First-principles data

NbWAl10 (P312) / rSCAN / formation energy -0.2 eV/atom
Ga3Te2S (P-3m1), P-3m1 order with 17% unlike pairs / PET-MAD-S 1.6 (machine-learned potential) / formation energy -0.3 eV/atom
CTi2O6 (C2) / DFT-PBEsol / formation energy -2.4 eV/atom
monoclinic Ag$_{3}$In$_{3}$PbSb (Pm) / LAK (remark: doubtful: it includes the strain energy of another functional's geometry) / formation energy 0.1 eV/atom
rhombohedral Mg$_{2}$AsCl (R3m) / DFT-r2SCAN (remark: doubtful: it includes the strain energy of another functional's geometry) / formation energy -1.0 eV/atom
orthorhombic triiron boride / SevenNet-0 (machine-learned potential) / formation energy -0.3 eV/atom
monoclinic Pb$_{9}$Si$_{7}$ (Cm) / AM05 / formation energy 0.4 eV/atom
orthorhombic ZrGe$_{2}$O$_{6}$ (C222) / DFT-PBE (remark: doubtful: it includes the strain energy of another functional's geometry) / formation energy -2.1 eV/atom
monoclinic ScAl$_{3}$O$_{6}$ (Cm) / MACE-MPA-0+D3(BJ) (machine-learned potential) / formation energy -3.1 eV/atom
orthorhombic MoAg (Pmma) / rSCAN (remark: doubtful: it includes the strain energy of another functional's geometry) / formation energy 0.5 eV/atom
monoclinic HfTi$_{2}$O$_{6}$ (C2) / WC (remark: doubtful: it includes the strain energy of another functional's geometry) / formation energy -3.1 eV/atom
rhombohedral GePbCSn (R3m) / DFT-PBE / formation energy 0.8 eV/atom
trigonal Ni$_{7}$Ge$_{2}$Si$_{2}$ (P3m1) / PET-OMat-S (machine-learned potential) / formation energy -0.3 eV/atom
orthorhombic Fe$_{2}$CoNi (Cmcm) / DFT-PBEsol / formation energy 0.0 eV/atom
tetragonal NiGa$_{2}$Se$_{4}$ (I$\bar{4}$2m) / DFT-PBE / formation energy -0.4 eV/atom
orthorhombic strontium hafnium oxide (Pnma) / MACE-MPA-0 (machine-learned potential) / formation energy -3.6 eV/atom; vs measured: formation enthalpy -1784 kJ/mol (298 K, Kubaschewski's thermochemical tables)
trigonal Sn$_{4}$Ge$_{7}$Si (P3m1) / rev-vdW-DF2 (remark: doubtful: it includes the strain energy of another functional's geometry) / formation energy 0.1 eV/atom
pseudobrookite magnesium dititanate / DFT-PBE / formation energy -3.0 eV/atom; vs measured: formation enthalpy -3.251 eV/atom (298 K, NIST-JANAF thermochemical tables)
ZrTaGe2Si2 (C2, no. 5) / DFT-PBE / formation energy -0.4 eV/atom
rhombohedral W$_{3}$Ag (R$\bar{3}$m) / rSCAN / formation energy 0.5 eV/atom
trigonal ReSeTe (P$\bar{3}$m1) / r2SCAN+rVV10 (remark: doubtful: it includes the strain energy of another functional's geometry) / formation energy 0.1 eV/atom
trigonal CdHgZnTe$_{3}$ (P3m1) / PBE+D3(BJ) / formation energy -0.2 eV/atom
tetragonal Mn$_{2}$Cu$_{3}$Ni$_{3}$ (P$\bar{4}$m2) / DFT-PBE / formation energy 0.0 eV/atom
Mg5CdO6 (Cm) / MACE-MPA-0 (machine-learned potential) / formation energy -2.5 eV/atom